Crystal & Symmetry & Theory & Remark & Result & expt. \\
\hline
GdTe$_2$ & P4/nmm & DFT-r2SCAN & the magnetic order is undecided & maximum on-site magnetic moment 7.05 μ_B; magnetization 0.00 T; absolute DOS spin polarization at E$_F$ 0.00 %; min(E$_{non}$-FM) − E$_{FM}$ -3 meV per magnetic atom & - \\
FeO & P4$_2$/mmc & DFT-HSE06 & - & maximum on-site magnetic moment 3.41 μ_B; magnetization 0.00 T; min(E$_{non}$-FM) − E$_{FM}$ -80 meV per magnetic atom & FeO (Fm-3m): ordered moment = 4.03 μB (for Fe, for the composition Fe₀.₉₉O, at 8 K, by neutron diffraction, on a powder) \\
CrO$_4$Sb & Pna2$_1$ & r2SCAN+U & - & maximum on-site magnetic moment 2.39 μ_B; magnetization 0.00 T; min(E$_{non}$-FM) − E$_{FM}$ -7 meV per magnetic atom & - \\
Cu2O(SeO4) & C2/c & DFT-r2SCAN & - & maximum on-site magnetic moment 0.63 μ_B; magnetization 0.00 T; min(E$_{non}$-FM) − E$_{FM}$ -15 meV per magnetic atom & - \\
Ni3(PO4)2 & R-3m & r2SCAN+U & - & maximum on-site magnetic moment 1.72 μ_B; magnetization 0.00 T; min(E$_{non}$-FM) − E$_{FM}$ -6 meV per magnetic atom & - \\
AgNbO$_4$ & P$\bar{1}$ & DFT-r2SCAN & the magnetic order is undecided & maximum on-site magnetic moment 0.56 μ_B; magnetization 0.00 T; min(E$_{non}$-FM) − E$_{FM}$ -35 meV per magnetic atom & - \\
GdIrO$_3$ & Imma & DFT-r2SCAN & - & maximum on-site magnetic moment 6.82 μ_B; magnetization 1.24 T & - \\
O$_7$V$_2$W & Imm2 & r2SCAN+U+rVV10 & - & maximum on-site magnetic moment 1.27 μ_B; magnetization 0.00 T; min(E$_{non}$-FM) − E$_{FM}$ -23 meV per magnetic atom & - \\
Tl3PbNi4O14 & R-3m & DFT-r2SCAN & - & maximum on-site magnetic moment 1.79 μ_B; magnetization 0.14 T; min(E$_{non}$-FM) − E$_{FM}$ 6 meV per magnetic atom & - \\
Sr2TaP2 & P-421m & DFT-r2SCAN & the magnetic order is undecided & maximum on-site magnetic moment 0.08 μ_B; magnetization 0.02 T; absolute DOS spin polarization at E$_F$ 22 % & - \\
AlB$_4$Fe$_2$Mn$_2$ & Immm & DFT-PBEsol & - & maximum on-site magnetic moment 1.47 μ_B; magnetization 0.80 T; absolute DOS spin polarization at E$_F$ 2 %; min(E$_{non}$-FM) − E$_{FM}$ 15 meV per magnetic atom & - \\
Ca$_3$IrO$_5$ & Pmma & r2SCAN+rVV10 & - & maximum on-site magnetic moment 0.47 μ_B; magnetization 0.00 T; min(E$_{non}$-FM) − E$_{FM}$ -6 meV per magnetic atom & - \\
FeInO$_5$PTh$_2$ & P4/nmm & DFT-r2SCAN & - & maximum on-site magnetic moment 2.44 μ_B; magnetization 0.00 T; absolute DOS spin polarization at E$_F$ 0.00 %; min(E$_{non}$-FM) − E$_{FM}$ -296 meV per magnetic atom & - \\
CrIrNi$_2$ & Pmma & DFT-r2SCAN & - & maximum on-site magnetic moment 2.47 μ_B; magnetization 0.00 T; absolute DOS spin polarization at E$_F$ 0.00 %; min(E$_{non}$-FM) − E$_{FM}$ -89 meV per magnetic atom & - \\
Cu$_2$VW & P$\bar{1}$ & DFT-r2SCAN & the magnetic order is undecided & maximum on-site magnetic moment 0.58 μ_B; magnetization 0.02 T; absolute DOS spin polarization at E$_F$ 5 % & - \\
CuSi$_2$V & C2 & DFT-r2SCAN & - & maximum on-site magnetic moment 0.80 μ_B; magnetization 0.00 T; absolute DOS spin polarization at E$_F$ 0.00 %; min(E$_{non}$-FM) − E$_{FM}$ -6 meV per magnetic atom & - \\
Co$_2$O$_5$P & C2/c & DFT-HSE06 & - & maximum on-site magnetic moment 3.02 μ_B; magnetization 0.00 T & - \\
RhVS3 & Pnma & r2SCAN+rVV10 & - & maximum on-site magnetic moment 1.06 μ_B; magnetization 0.00 T; min(E$_{non}$-FM) − E$_{FM}$ -55 meV per magnetic atom & - \\
AgCrGe$_2$ & Pmm2 & DFT-r2SCAN & - & maximum on-site magnetic moment 3.01 μ_B; magnetization 0.00 T; absolute DOS spin polarization at E$_F$ 3 % & - \\
CoFeSe$_3$ & Pca2$_1$ & r2SCAN+rVV10 & the magnetic order is undecided & maximum on-site magnetic moment 3.12 μ_B; magnetization 0.12 T; absolute DOS spin polarization at E$_F$ 93 %; min(E$_{non}$-FM) − E$_{FM}$ -155 meV per magnetic atom & - \\
CrMg$_2$Zr & P2$_1$/m & DFT-r2SCAN & - & maximum on-site magnetic moment 2.90 μ_B; magnetization 0.00 T; absolute DOS spin polarization at E$_F$ 0.00 % & - \\
NiAuNO5 & P1 & r2SCAN+rVV10 & the magnetic order is undecided & maximum on-site magnetic moment 1.68 μ_B; magnetization 0.12 T; absolute DOS spin polarization at E$_F$ 76 %; min(E$_{non}$-FM) − E$_{FM}$ 0.0 meV per magnetic atom & - \\
Mn3CoGe & P213 & DFT-r2SCAN & the magnetic order is undecided & maximum on-site magnetic moment 3.73 μ_B; magnetization 1.10 T; absolute DOS spin polarization at E$_F$ 9 %; min(E$_{non}$-FM) − E$_{FM}$ -18 meV per magnetic atom & - \\
FFeLiO$_4$S & P$\bar{1}$ & r2SCAN+U & - & maximum on-site magnetic moment 3.42 μ_B; magnetization 0.00 T; min(E$_{non}$-FM) − E$_{FM}$ -3 meV per magnetic atom & - \\